According to PBEsol, AgAuPdY (I-4m2, #119) has a V/N of 18.2 Å³/atom.
According to MACE-MPA-0 (machine-learned potential), CoCu2Sr2O2S2 (I4/mmm, #139) (remark: doubtful: it relaxed to a cell whose proportions differ from the given one's by over 8%) has a V/N of 16.0 Å³/atom. When it is measured, the volume is 15.68 Å³/atom (diffraction).
At the PBEsol level, SnPb3MgS5 (R3m, #160) shows a V/N of 23.7 Å³/atom.
According to rev-vdW-DF2, silicon(IV) sulfide (C2/c, #15) has a V/N of 24.1 Å³/atom. As measured, SiS2 (I-42d) has a volume of 21.34 Å³/atom (diffraction).
According to r2SCAN, GaAl3N2As2 (P1) has a V/N of 15.7 Å³/atom.
According to PET-MAD-S 1.6 (machine-learned potential), In6Rh5 (Immm, #71) has a V/N of 17.7 Å³/atom.
According to PET-MAD-S 1.6 (machine-learned potential), Pd2Nb10Ti3Ta (Pmmm, #47) has a V/N of 17.3 Å³/atom.
At the r2SCAN level, PtRu6Ta5 (Immm, #71) shows a V/N of 15.5 Å³/atom.